Sr$_{2}$PdCu (No. 194) by r²SCAN+rVV10 → shear modulus 11 GPa, Young's modulus 29 GPa
Zr$_{4}$PdGa (No. 97) by r2SCAN → shear modulus 17 GPa, Young's modulus 48 GPa
AgIn (Pnma) by r2SCAN → shear modulus 16 GPa, Young's modulus 45 GPa
YIn$_{2}$Sn (No. 123) by r2SCAN → shear modulus 22 GPa, Young's modulus 59 GPa
Sn3Te4 (R-3m) by r²SCAN+rVV10 → shear modulus 9 GPa, Young's modulus 24 GPa
Ni$_{5}$Rh$_{6}$ (No. 2) by r2SCAN → shear modulus 111 GPa, Young's modulus 287 GPa
Hf3Ni4Ge2Si2 (Immm) by r2SCAN → shear modulus 113 GPa, Young's modulus 280 GPa
tetragonal TlInSe2 (I4/mcm) by r²SCAN+rVV10 → shear modulus 16 GPa, Young's modulus 42 GPa
CaBe$_{2}$N$_{2}$ (No. 164) by r2SCAN → shear modulus 147 GPa, Young's modulus 339 GPa
CaF (P4/nmm) by r²SCAN+rVV10 → shear modulus 22 GPa, Young's modulus 57 GPa
Sc$_{2}$Mg$_{3}$Ru (No. 123) by r²SCAN+rVV10 → shear modulus 37 GPa, Young's modulus 93 GPa
Cu2BeGeS4 (I-4) by r2SCAN → shear modulus 45 GPa, Young's modulus 117 GPa
cubic TbCu4Ag (F-43m) by r2SCAN → shear modulus 43 GPa, Young's modulus 115 GPa
Ti$_{2}$Ge (No. 139) by r2SCAN → shear modulus 66 GPa, Young's modulus 169 GPa
AgCd$_{8}$Zn$_{7}$Sn$_{16}$Sb$_{32}$ (No. 81) by r²SCAN+rVV10 → shear modulus 20 GPa, Young's modulus 52 GPa
Ge$_{2}$TeSe (No. 166) by r2SCAN → shear modulus 47 GPa, Young's modulus 110 GPa
Heusler Co$_{2}$TiGa by r2SCAN → shear modulus 111 GPa, Young's modulus 276 GPa
Ca$_{2}$Y$_{3}$Te$_{6}$ (No. 12) by r²SCAN+rVV10 → shear modulus 27 GPa, Young's modulus 67 GPa
MgZr$_{3}$Zn$_{4}$ (No. 139) by r2SCAN → shear modulus 48 GPa, Young's modulus 124 GPa
Sc$_{4}$BiS$_{2}$ (No. 63) by r²SCAN+rVV10 → shear modulus 46 GPa, Young's modulus 118 GPa
Cr$_{3}$C$_{2}$ (No. 63), spin-unpolarized by r2SCAN → shear modulus 155 GPa, Young's modulus 401 GPa [lab value: Cr3C2 (Pnma): shear modulus = 182 GPa (polycrystal, ultrasonic interferometry), Young's modulus = 386 GPa (ceramic, 298 K, self-bonded sintered compact)]
MgHgSi$_{2}$P$_{4}$ (No. 82) by r2SCAN → shear modulus 41.3 GPa, Young's modulus 106 GPa
ZnPbSbAs (Cc) by r²SCAN+rVV10 → shear modulus 25 GPa, Young's modulus 64 GPa
Mg$_{7}$Ga$_{4}$ (No. 187) by r2SCAN → shear modulus 32 GPa, Young's modulus 79 GPa